Calculated properties

According to DFT (r2SCAN), B2 Si1 Ta1 W4 (I4/mcm) has a shear modulus G of 172 GPa and a Young modulus of 435 GPa.
At the r2SCAN+rVV10 level, As1 Ga1 Se1 Si1 (P6_3mc) shows a mass density of 4.40 g/cc, a formation energy ΔEcp relative to the most competing phases of 33 meV atom⁻¹ and an E_coh of 3.78 eV atom⁻¹.
In the lab, CrTaO4 (alloy, P42/mnm) shows a shear modulus of 107 GPa and a Young's modulus of 268 GPa. At the DFT (r2SCAN) level, CrTaO4 (P2/c) shows a shear modulus G of 100 GPa and a Young modulus of 262 GPa.
At the r2SCAN+U level, Cu2 O6 Pb1 W1 (Pbca) shows a maximum magnetic moment on an individual atom of 0.66 μB, a magnetisation μ0M of 0.00 T and an energy gain of the FM state over the most stable alternative spin configuration of -4 meV per magnetic atom.
At the r2SCAN+rVV10 level, As2 Se1 Th3 (Immm) shows a mean atomic volume of 27 Å³ per atom.
At the harmonic phonons in HSE06 (as a correction to r2SCAN's) level, HoGaO3 (Pnma) shows an average phonon frequency (HSE06) of 341 cm⁻¹, a HSE06 zero-point energy of 63.4 meV atom⁻¹, a lowest phonon frequency at cell-doubling wavevectors (HSE06, negative if imaginary) of 69 cm⁻¹, an upper limit of the phonon spectrum calculated with HSE06 of 686 cm⁻¹, an rms vibrational amplitude of oxygen along a single axis at 0 K with the HSE06 hybrid functional of 0.0528 Å and an average force constant of oxygen (HSE06) of 203 N/m.
According to DFT (r2SCAN), Bi1 O5 Rb1 Sr2 (101) (Immm) has a specific surface energy of 0.7 J m⁻².
According to DFT (r2SCAN), Bi2 Cu3 O7 Pd1 (P2/m) has a magnetization M of 0.0 μB/atom.
At the DFT (r2SCAN) level, Ca1 Ga1 In1 O4 (Pnma) shows a formation energy from the elements of -2.3 eV atom⁻¹.
According to r2SCAN+rVV10, Hg3CdTe4 (P-43m) has a mean atomic volume of 35 Å³ per atom.
According to hybrid DFT (HSE06), Ge1 Li2 Se3 (Cc) has a calculated band-gap energy of 2.7 eV.
At the r2SCAN+rVV10 level, ordered Mg0.5Zn0.5GeP2 (I-4) shows a mean atomic volume of 21 Å³ per atom.
At the r2SCAN+rVV10 level, the (001) surface of CsIn5Te8 (P2) shows an IP of 3.2 eV.
At the DFT (r2SCAN) level, Pa1 Ti1 U1 (P6/mmm) shows a formation energy ΔEcp relative to the most competing phases of 33 meV atom⁻¹ and a D(EF) of 0.83 per eV per atom.
According to DFT (r2SCAN), B2 ScCu (Pm-3m) has a mass density of 5.32 g/cc, an E_coh of 4.23 eV atom⁻¹ and a D(EF) of 0.62 per eV per atom.
At the a learned potential, on a structure that the potential relaxed and DFT didn't level, Cu1 Si1 Ta1 (I4/mmm) shows a volume of the MLFF-optimized structure without DFT optimization of 13.81 Å³ per atom, an E_f (MLIP energy and geometry, not DFT-relaxed) of -0.401 eV atom⁻¹ and a ΔE_MLIP vs. competing phases (MLIP-relaxed, not DFT-relaxed) of 15 meV atom⁻¹.
According to DFT (r2SCAN), Hf2 N2 Zr1 (R3m) has a shear modulus G of 137 GPa and a Young modulus of 339 GPa.
At the DFT (r2SCAN) level, the (501) surface of Pt5Zn4Ga (Pmmm) shows a specific surface energy of 1.3 J m⁻².
At the DFT (r2SCAN) level, B1 O9 P2 Ta1 (I-4c2) shows a formation energy from the elements of -2.6 eV atom⁻¹.
At the DFT (r2SCAN) level, Al5 As6 Zn1 (P31m) shows a calculated band-gap energy of 0.0 eV.
According to DFT (r2SCAN), Ba3 O6 Te1 (1-20) (P-1) has a specific surface energy of 0.9 J m⁻².
According to DFT (r2SCAN), Mo2 V3 W6 (C2/m) has a magnetization M of 0.0 μB/atom.
At the r2SCAN+rVV10 level, ordered Cs0.5Na0.5SnSb (P3m1) shows a magnetization M of 0.0 μB/atom.
According to r2SCAN+rVV10, Ag1 Al2 Li1 Te4 (I-4) has a magnetization M of 0.0 μB/atom.
According to DFT (r2SCAN), D03 Fe3Co has a mass density of 8.22 g/cc, a formation energy ΔEcp relative to the most competing phases of 17 meV atom⁻¹, an E_coh of 4.79 eV atom⁻¹ and a D(EF) of 0.32 per eV per atom.
At the DFT (r2SCAN) level, Ge1 N4 Zr2 (Fd-3m) shows a mass density of 5.91 g/cc, a formation energy ΔEcp relative to the most competing phases of 171 meV atom⁻¹, an E_coh of 5.99 eV atom⁻¹ and a D(EF) of 0.12 per eV per atom.
In experiments on HfO2 (P21/c), the volume is 11.53 Å³/atom (diffraction). At the DFT (r2SCAN) level, HfO2 (C2/m) shows a mean atomic volume of 13 Å³ per atom.
At the r2SCAN+U, with independent particles level, Cr1 O8 Ti2 V2 (P1) (gap: own, wavelength: 193, period: 100, width: 30, height: 150) shows an index of refraction of the film at 193 nm of 2.26 and an optical constant k of the film at 193 nm of 1.09.
According to DFT (r2SCAN), Ge1 Li2 Pt3 (P-3m1) has a mass density of 14.04 g/cc, a formation energy ΔEcp relative to the most competing phases of 30 meV atom⁻¹, an E_coh of 4.63 eV atom⁻¹ and a D(EF) of 0.54 per eV per atom.
At the r2SCAN+rVV10 level, As1 Sb1 Te3 (Pnma) shows a formation energy from the elements of -0.1 eV atom⁻¹.
At the r2SCAN+rVV10 level, Na1 S2 Th1 (10-14) (R-3m) shows a specific surface energy of 0.6 J m⁻².
At the hybrid DFT (HSE06) level, Ge1 Na2 Sn4 Zn1 (Cc) shows a calculated band-gap energy of 0.7 eV.